First-principles data

crystal & space group & system & measured & method & remark & result \\
\hline
tetragonal AgCuAl2Te4 & I-4, tetragonal & (100)-plane biaxial strain: +3%, cell clamped out of plane & - & GW (G0W0@HSE06) & - & computed band gap 2.03 eV \\
β-Bi2Ti4O11 & - & (001) in-plane biaxial strain of +1% & - & DFT-PBEsol & - & computed smallest direct gap 2.461 eV \\
trigonal RbAgTiF6 & P312, trigonal & - & - & BEEF-vdW & without LO-TO splitting & top optical phonon 553 cm⁻¹ \\
hexagonal Ni2Ge & P63/mmc, hexagonal & (11-20) in-plane biaxial strain of -0.5% & - & HISS & - & volume 11.2 Å³ per atom \\
monoclinic InAl2GaAsSb3 & Pm, monoclinic & - & - & DFT-PBEsol & - & bulk modulus 54 GPa \\
wurtzite MgTe & - & - & - & BLYP & - & lowest optical phonon at the zone centre (negative if imaginary) 51.60 cm⁻¹ \\
trigonal YAlO3 & P3m1, trigonal & - & - & WC & - & computed smallest direct gap 3.002 eV \\
monoclinic Bi3SbS3Te3 & Pm, monoclinic & uniaxial [010] strain of -0.8% & - & r2SCAN+D3(BJ) & without LO-TO splitting & top optical phonon 236 cm⁻¹ \\
monoclinic BiSbSTeSe & Cm, monoclinic & - & - & r2SCAN+D3(BJ) & - & hole mass (harmonic mean over directions) 0.174 m_e; highest zone-centre vibration of the computed cell 242.7 cm⁻¹; energy of mixing from BiSbSTe2 and BiSbSSe2 in the C2/m structure 7.939 meV/atom \\
cubic MnFe2Si & Fm-3m, cubic & uniaxial [001] strain of -1.5% & unstrained MnFe2Si (Fm-3m): saturation moment per atom = 0.4625 μB (2 K, spontaneous magnetization) & DFT (r2SCAN) & - & net moment 0.75 μB per atom \\
triclinic ordered WS0.5Se1.5 & P-1, triclinic & - & - & rVV10 & - & volume 21.2 Å³ per atom \\
tetragonal Mg3GeTe4 & I-42m, tetragonal & - & - & r2SCAN+rVV10 & - & mean electron mass 0.48 electron masses \\